Simulation summary

1. tetragonal Ga2LaSc [P4/mmm, No. 123], +0.5% uniaxial strain along [001]: DFT-PBEsol lowest ω_opt(Γ) (< 0 if imaginary) 88.75 cm-1
2. orthorhombic OTi2Zr [Cmmm, No. 65]: DFT-PBEsol heat of formation -1.52 eV/atom
3. triclinic AlBiCu2OSe3 [P1, No. 1]: r2SCAN+D3(BJ)-ATM hole effective mass (harmonic mean over directions) 1.913 m_e
4. tetragonal Ga2Ta3 [P4/mbm, No. 127]: DFT-PBEsol mass density 13.98 g/cm3, average nearest-neighbour interatomic distance 2.548 Å, cell length a 6.830 Å, cell parameter along the c axis 3.475 Å, average first-shell bond length around the Ga site 2.432 Å
5. orthorhombic PbS2Zn [Pmn21, No. 31]: optPBE-vdW electron band mass 0.47 m_e
6. CdMgSSe [R3m]: DFT-PBEsol cell volume per atom 25.3 A^3/atom
7. orthorhombic GeRu4Si3Sr2 [Amm2, No. 38], at 10 GPa: DFT (LDA) density of states N(E) averaged over approximately E_F ± 0.2 eV 0.385 states/eV per atom
8. tetragonal AgGaHg2S4 [I-42m, No. 121], -1% biaxial strain in the (001) plane: PET-OMat-S (machine-learned potential) lowest ω_opt(Γ) (< 0 if imaginary) 28.87 cm-1
9. tetragonal EuGe3Pd [I4mm, No. 107], on the lattice of EuNiGe3: DFT-PBEsol net magnetic moment μ 1.34 μB per atom
10. Y3RuAu2 [P4/mmm]: r2SCAN+rVV10 cell volume per atom 21.5 A^3/atom
11. MgZn3Se3Te [P3m1], +0.5% biaxial strain in the (11-20) plane: PET-OMAD-S (machine-learned potential) E_strained − E_unstrained 0.353 meV per atom, average in-plane normal stress (+ tensile, − compressive) 0.461 GPa
12. NiInCu2 [I-4m2]: MACE-MPA-0 (machine-learned potential) incompressibility 124 GPa
13. tetragonal GeHfTe [P4/nmm, No. 129]: DFT-PBEsol (remark: doubtful) density of states N(E) averaged over approximately E_F ± 0.2 eV 0.155 states/eV per atom
14. Sc3ZrN4 [Cmmm]: AM05 density of states N(E) averaged over approximately E_F ± 0.2 eV 0.149 states/eV per atom
15. tetragonal BaF8Pb2Ra [P4/mmm, No. 123]: PBE0-1/3+SOC calculated band gap 6.31 eV
16. rhombohedral AlGeS2 [R-3m, No. 166]: HISS density of states N(E) averaged over approximately E_F ± 0.2 eV 0.153 states/eV per atom, mean magnitude of the group velocity on the Fermi surface 8.735 10⁵ m/s
17. tetragonal CuPdV2 [P4/mmm, No. 123]: DFT (LDA) heat of formation -0.02 eV/atom
18. In2AlP2Sb [P3m1]: DFT-PBEsol cell volume per atom 26.5 A^3/atom
19. tetragonal AgGa2NaTe4 [I-4, No. 82], -0.75% biaxial strain in the (001) plane: DFT-PBEsol E_strained − E_unstrained 0.339 meV per atom, average in-plane normal stress (+ tensile, − compressive) -0.231 GPa
20. tetragonal Ga2Se2Te [I41md, No. 109], -4.5% biaxial strain in the (110) plane: PET-MAD-S 1.6 (machine-learned potential) cell volume per atom 27.4 A^3/atom [experiment: unstrained Ga2Se2Te (I41md): volume = 28.26 Å³/atom (diffraction)]
21. rhombohedral AsCdGaSe [R3m, No. 160]: PET-OMat-S (machine-learned potential) lowest ω_opt(Γ) (< 0 if imaginary) 42.85 cm-1
22. tetragonal Pt4SSe3 [I-42m, No. 121]: DFT-PBEsol cell volume per atom 20.5 A^3/atom
23. HgScAu2Si2 [P-6m2], +1.5% biaxial strain in the (0001) plane: DFT (LDA) density of states N(E) averaged over approximately E_F ± 0.2 eV 0.313 states/eV per atom, average in-plane normal stress (+ tensile, − compressive) 2.854 GPa
24. tetragonal HfTi2Zn [P4/mmm, No. 123]: hybrid DFT (HSE06) cell volume per atom 17.4 A^3/atom